DFT results

crystal & space group & case & theory & remark & result & experiment \\
\hline
MgTiRuIr & F-43m & - & r2SCAN & - & lattice constant a 6.149 Å; density 10.44 g/cm³; mean distance to the nearest neighbour 2.662 Å; shortest distance from Ti to its first shell of neighbours 2.662 Å; longest distance from Ti to its first shell of neighbours 2.662 Å & - \\
CsBrF2 & R-3m & - & r2SCAN & - & formation energy -1.9 eV/atom & - \\
BaSr2Zn3O6 & C2 & at 1.5 GPa & HSE06 & - & calculated smallest direct gap 3.908 eV & - \\
Ru5Al2 & R-3m & on the lattice of Fe5Al2 & r2SCAN & - & net magnetic moment 0.3 μB/atom & - \\
AlInSiS & Cc & - & MS2 & doubtful: it includes the strain energy of another functional's geometry & energy of mixing from Al2SiS and In2SiS in the I-42d structure -9.199 meV/atom & - \\
Cu3O & P-31m & at 3 GPa & HISS & - & lowest optical phonon at the zone centre (negative if imaginary) 109.7 cm⁻¹ & - \\
SbF3 & Ama2 & at 1.5 GPa & GW (G₀W₀@PBEsol) & doubtful: the step to a band edge, which was taken from another method's bands, may not hold here & calculated band gap 6.7 eV & SbF3 (Ama2) at ambient pressure: optical gap = 4.3 eV (UV-vis-NIR absorption edge) \\
MoNi5 & Cmmm & - & EAM (force field) & - & volume 11 Å³/atom & - \\
LaMnGa & P4/nmm & - & WC & not the ground state & density of states within about 0.2 eV of the Fermi level 0.961 states/eV per atom; spin polarisation near the Fermi level -30.87 %; largest spin moment on one atom 2.693 μB & - \\
ordered LaCl1.5I1.5 & P-6 & - & PET-MAD-S 1.6 (machine-learned potential) & - & formation energy -2.4 eV/atom & - \\
CaCu2P & I-4m2 & - & LDA & - & formation energy -0.4 eV/atom & - \\
ordered Ba0.5Sr0.5Te & R3m & - & r2SCAN & - & formation energy -2.0 eV/atom & - \\
In2Au3Sb5 & R3m & - & PET-OMAD-S (machine-learned potential) & without LO-TO splitting & highest zone-center phonon frequency 167 cm-1 & - \\
ordered In0.75Al0.25P0.25Sb0.75 & Amm2 & - & MS-PBEl & - & formation energy -0.1 eV/atom & - \\
GaBP2 & P-4m2 & -0.8% uniaxial strain along [100] & HSEsol & - & calculated smallest direct gap 1.341 eV & - \\
In2PbCl6 & R3 & - & vdW-DF3-opt2 & - & formation energy -1.2 eV/atom & - \\
Sc2SiGeO7 & Cm & - & r²SCAN+D3(BJ)-ATM & - & mean electronic relative permittivity 3.448; long-wavelength refractive index (mean over directions) 1.857 & - \\
Hg5ZnSe2Te4 & P3m1 & - & PBEsol & - & shear modulus (Hill average) 14.96 GPa; Young's modulus (Hill average) 40.46 GPa; elastic constant C11 69.34 GPa; elastic constant C12 34.87 GPa; elastic constant C13 31.29 GPa; elastic constant C33 76.87 GPa & - \\
AlB2P2As & I-4m2 & +2% biaxial strain in the (001) plane & PBEsol on HSE06 bands + spin-orbit coupling & doubtful & electron mobility at 300 K (mean over directions) 424.9 cm²/(V s); electron mobility at 300 K (in the strained plane, on average) 626.3 cm²/(V s) & - \\
Mg2CdZn3Te6 & P3m1 & +2.4% biaxial strain in the (0001) plane, other dimensions held & PBEsol & doubtful & mean electronic relative permittivity 7.889; long-wavelength refractive index (mean over directions) 2.809 & - \\
AgPS & Pnma & -2.4% biaxial strain in the (001) plane & LAK & - & calculated band gap 0.7 eV & - \\
Mo2TiSi3 & Amm2 & +1.5% uniaxial strain along [010] & HSE06 & - & lowest optical phonon at the zone centre (negative if imaginary) 121.0 cm⁻¹ & - \\
ScHfCo4 & F-43m & - & HSE06 & - & density of states within about 0.2 eV of the Fermi level 0.742 states/eV per atom & - \\
B2Al4N3As3 & P3m1 & - & r2SCAN & without LO-TO splitting & highest zone-center phonon frequency 1054 cm-1 & - \\